Simulation summary

* ordered Hf₀.₈₇₅Ti₀.₁₂₅O₂ (space group P2): DFT-r2SCAN formation energy per atom -3.7 eV/atom
* Tl₂Se₅ (space group C2/m): r2SCAN+rVV10 formation energy per atom -0.2 eV/atom
* Mg₂SnSiN₄ (space group I4̄2m): DFT-HSE06 formation energy per atom -0.7 eV/atom
* SrZn₂As₂ (space group P3̄m1): r2SCAN+rVV10 formation energy per atom -0.8 eV/atom
* Ca₈Pd₈Zn₈H (space group Cm), no spin: DFT-r2SCAN formation energy per atom -0.6 eV/atom
* Pd₆AuZn (space group C2/m): DFT-r2SCAN formation energy per atom -0.2 eV/atom
* CaCu5-type YbNi₅: DFT-r2SCAN formation energy per atom -0.2 eV/atom [observed: formation enthalpy = -125.4 kJ/mol]
* Na2Si2O5 (space group Pna21): DFT-r2SCAN formation energy per atom -2.7 eV/atom [observed: Na2Si2O5 (SOL-A): formation enthalpy = -590.36 kcal/mol (298 K)]